Task: estimate the GFN1-xTB (tight binding) result for δ′-dititanium nitride (No. 141) (biaxially strained by -1% in the (100) plane).
Answer: volume 12.2 Å³/atom
Measurements on unstrained Ti2N (I41/amd) find a volume of 12.58 Å³/atom (diffraction).

Q: What does rMS-RPBEl give for Pb2VO4 (No. 139) (same cell size and shape as Ba2VO4)?
A: The calculated band gap is 0.17 eV.

Task: estimate the PBEsol result for aluminum nitride (AlN) (biaxially strained by -0.75% in the (11-20) plane).
Answer: calculated smallest direct gap 4.162 eV
Measurements on unstrained AlN (2H, P63mc) find a band gap of 6.2 eV (direct).

Q: What does vdW-DF-cx give for barium hexafluorotitanate (BaTiF6) (No. 225)?
A: The volume is 22.1 Å³/atom.

Task: estimate the r2SCAN result for Zr3HfTi2Ge2Si (No. 38).
Answer: density of states within about 0.4 eV of the Fermi level 0.623 states/eV per atom, highest zone-centre vibration of the computed cell 432.9 cm⁻¹ and energy of mixing from Zr3Ti3Ge2Si and Zr3Hf3Ge2Si in the P-62m structure 7.528 meV/atom

Q: What does PET-MAD-S 1.6 (machine-learned potential) give for lithium orthotantalate (Li3TaO4) (No. 12) (-3% biaxial strain parallel to (001), zero out-of-plane strain)?
A: The energy relative to the unstrained cell is 14.97 meV/atom and the mean in-plane stress, positive in tension is -9.192 GPa.

Task: estimate the HISS+SOC result for Ba3Bi2 (No. 148) (same cell size and shape as Sr3Bi2) (remark: doubtful: the gap is so narrow that the bands may be crossed or inverted).
Answer: calculated smallest direct gap 0.096 eV

Task: estimate the SG4 result for Rb2AuCl (No. 166).
Answer: mean electron effective mass 0.44 m_e

Q: What does mBJ give for SnSi4C5 (No. 82) (remark: doubtful)?
A: The mean electron effective mass is 0.34 m_e.

Q: What does r2SCAN+rVV10 give for W4SeTe7 (No. 8) (ε = +1.6% along [001], all other strain components zero)?
A: The mean distance to the nearest neighbour is 2.680 Å, the shortest distance from Te to its first shell of neighbours is 2.718 Å and the longest distance from Te to its first shell of neighbours is 2.752 Å.

Q: What does HSE06+D3(BJ) give for V2TiS5Te (P3m1)?
A: The calculated band gap is 0.00 eV.

Task: estimate the r2SCAN result for Cs3Au2Br (No. 71) (at a pressure of 4 GPa).
Answer: lattice constant a 3.897 Å, lattice constant b 6.730 Å, lattice constant c 16.84 Å, density 6.564 g/cm³, mean distance to the nearest neighbour 3.365 Å and shortest distance from Br to its first shell of neighbours 3.365 Å

Q: What does SevenNet-0 (machine-learned potential) give for HfZrMoPd (No. 99) (remark: doubtful: it relaxed to a cell whose proportions differ from the given one's by over 8%)?
A: The volume is 18.7 Å³/atom.

Q: What does PBEsol give for Mg2CdZnO4 (No. 121)?
A: The lowest optical phonon at the zone centre (negative if imaginary) is 123.9 cm⁻¹.

Q: What does PBEsol give for potassium aluminate (KAlO2) (No. 33) (same cell size and shape as AgAlO2)?
A: The calculated smallest direct gap is 4.640 eV.

Q: What does r2SCAN+rVV10 give for TaCo2In (No. 225)?
A: The density of states within about 0.2 eV of the Fermi level is 0.208 states/eV per atom, the mean Fermi velocity is 4.940 10⁵ m/s, the spin polarisation near the Fermi level is 91.65 % and the largest spin moment on one atom is 1.183 μB.